{"formula": "copper rhenium oxide CuReO4", "sg": "I-4, no. 82", "xc": "mBEEF", "calculated band gap [eV]": 1.5}
{"formula": "SrTiP2O8", "sg": "C2/m, no. 12", "xc": "r²SCAN", "calculated band gap [eV]": 3.0, "lab value": "SrTiP2O8 (phase not stated): optical gap 3.6 eV (UV absorption edge, UV-Vis absorption)"}
{"formula": "NaLi3TiS4", "sg": "P-43m", "xc": "PBEsol", "lowest optical phonon at the zone centre (negative if imaginary) [cm⁻¹]": 101.2, "mean electronic relative permittivity": 3.641, "long-wavelength refractive index (mean over directions)": 1.908, "birefringence (extraordinary less ordinary index)": 0.000}
{"formula": "Nb-Cu-Ag compound NbCuAg", "sg": "P63/mmc, no. 194", "xc": "HSE06", "longitudinal speed of sound in a polycrystal [km/s]": 5.159, "transverse speed of sound in a polycrystal [km/s]": 2.787, "elastic Debye temperature [K]": 372.5}
{"formula": "silver tantalum oxide AgTaO3", "sg": "C2/m, no. 12", "xc": "r²SCAN", "density [g/cm³]": 7.820, "mean distance to the nearest neighbour [Å]": 1.960, "lattice constant a [Å]": 9.524, "lattice constant b [Å]": 8.348, "lattice constant c [Å]": 7.214, "mean distance from the Ag site to its 2 nearest neighbours [Å]": 2.138, "lab value": "AgTaO3 (perovskite type): density 9.244 g/cm³ (X-ray cell volume)"}
{"formula": "Zr-Au-Zn compound ZrAuZn4", "sg": "P6/mmm, no. 191", "case": "(11-20) biaxial strain, ε = +1.6%", "xc": "r2SCAN+SOC", "calculated band gap [eV]": 0.0}
{"formula": "Nb-Ru-Ir-Co compound NbRuIrCo", "sg": "Pmmm, no. 47", "case": "(001) biaxial strain, ε = +0.8%", "xc": "r²SCAN", "lowest optical phonon at the zone centre (negative if imaginary) [cm⁻¹]": 139.1}
{"formula": "NiSi2P3", "sg": "Imm2, no. 44", "xc": "SCAN+rVV10", "density of states within about 0.2 eV of the Fermi level [states/eV per atom]": 0.214}
{"formula": "hafnium palladium germanide HfPdGe", "sg": "F-43m, no. 216", "xc": "PBEsol", "formation energy [eV per atom]": -0.8}
{"formula": "Sr3AsFBr2", "sg": "P4/mmm", "xc": "HSE06", "lowest optical phonon at the zone centre (negative if imaginary) [cm⁻¹]": -157.5}
{"formula": "HfSnSe2Te2", "sg": "P-3m1, no. 164", "xc": "HSE06+D3(BJ)", "remark": "without LO-TO splitting", "highest zone-center phonon [cm⁻¹]": 257}
{"formula": "Zr-Cr-Mn-Fe compound Zr2CrMn2Fe", "sg": "C2/m, no. 12", "xc": "LDA", "remark": "doubtful: it includes the strain energy of another functional's geometry", "energy of mixing from Zr2CrMn3 and Zr2CrFe3 in the R-3m structure [meV/atom]": -36.91}
{"formula": "Ta2W3Ge", "sg": "R-3m", "xc": "r²SCAN", "density of states within about 0.2 eV of the Fermi level [states/eV per atom]": 0.221, "Drude plasma energy (mean over directions) [eV]": 2.846, "Drude plasma energy (in the basal plane) [eV]": 2.716, "Drude plasma energy (along c) [eV]": 3.091, "resistivity times mean free path, ρλ (mean over directions) [10⁻¹⁶ Ω m²]": 35.78, "resistivity times mean free path, ρλ (in the basal plane) [10⁻¹⁶ Ω m²]": 38.87}
{"formula": "AgCuCdSnSe4", "sg": "I-4, no. 82", "xc": "PET-OMat-S (machine-learned potential)", "remark": "without LO-TO splitting", "highest zone-center phonon [cm⁻¹]": 209}
{"formula": "Al2Ge2O7", "sg": "C2/m, no. 12", "xc": "LDA", "electron effective mass [electron masses]": 0.36}
{"formula": "2H-SnS2", "case": "-3% [1-100] uniaxial strain", "xc": "rev-vdW-DF2", "remark": "without LO-TO splitting", "highest zone-center phonon [cm⁻¹]": 336, "lab value": "unstrained SnS2 (P-3m1): highest zone-centre phonon 339 cm⁻¹ (single crystal, room-temperature far-infrared reflectivity)"}